Calculations on BeTe₄Zn₃ (P4̄3m, cubic) (+0.75% biaxial strain in the (111) plane) with DFT-PBEsol yield a calculated minimum direct band gap of 1.662 eV.
Calculations on AlInS₆Zn₃ (R3m, rhombohedral) with HSE06+D3(BJ) yield a calculated minimum direct band gap of 0.857 eV and a hole effective mass (harmonic mean over directions) of 0.452 mₑ.
Calculations on GaN₈Sc₇ (Cmmm, orthorhombic) with DFT-r2SCAN yield a calculated minimum direct band gap of 0.682 eV.
Calculations on Cl₅Cs₄Tl (I4, tetragonal) (+2.4% uniaxial strain along [100]) with N12-SX yield a calculated minimum direct band gap of 5.295 eV.
Calculations on Tl3VO4 (Imm2) (+1.5% uniaxial strain along [100]) with DFT-HSE06 yield a calculated minimum direct band gap of 3.588 eV.
Calculations on wurtzite CdTe (P6₃mc, hexagonal) with DFT-PBEsol yield a calculated minimum direct band gap of 0.677 eV. When CdTe (P63mc) is measured, the band gap is 1.47 eV (film, UV-Vis absorption).
Calculations on AsBiOSr₄ (I4mm, tetragonal) (on the lattice of Sr4PBiO) with DD-r2SCANH yield a calculated minimum direct band gap of 2.131 eV.
Calculations on Al₂InP₃ (Imm2, orthorhombic) (+2.4% biaxial strain in the (001) plane, other dimensions held) with DFT-HSE06 yield a calculated minimum direct band gap of 2.437 eV.
With DFT-PBEsol, we obtain for IrNaTe₂ (P6₃/mmc, hexagonal) a calculated minimum direct band gap of 0.584 eV.
Calculations on KNaS (Pnma, orthorhombic) with DFT-HSE06 yield a calculated minimum direct band gap of 2.554 eV.
Calculations on Cs3OI (Pm-3m) with DFT-HSE06 yield a calculated minimum direct band gap of 1.595 eV.
With DD-r2SCANH, we obtain for MgCdZn4S6 (P3m1) a calculated minimum direct band gap of 3.507 eV.
With DFT (LDA), we obtain for ZrSnPtS6 (P3m1) a calculated minimum direct band gap of 1.152 eV.
Calculations on Al₂AsIn₃Sb₄ (R3m, rhombohedral) with HSE12 yield a calculated minimum direct band gap of 0.539 eV.
Calculations on Cd₂HfO₆Sn (R3, rhombohedral) (+1.5% biaxial strain in the (0001) plane) with TM yield a calculated minimum direct band gap of 1.869 eV.
Calculations on P₂SnZn (P4̄m2, tetragonal) (at 8 GPa) with DFT (LDA) yield a calculated minimum direct band gap of 0.868 eV. In the lab, P2SnZn (I-42d) at ambient pressure shows a band gap of 1.66 eV.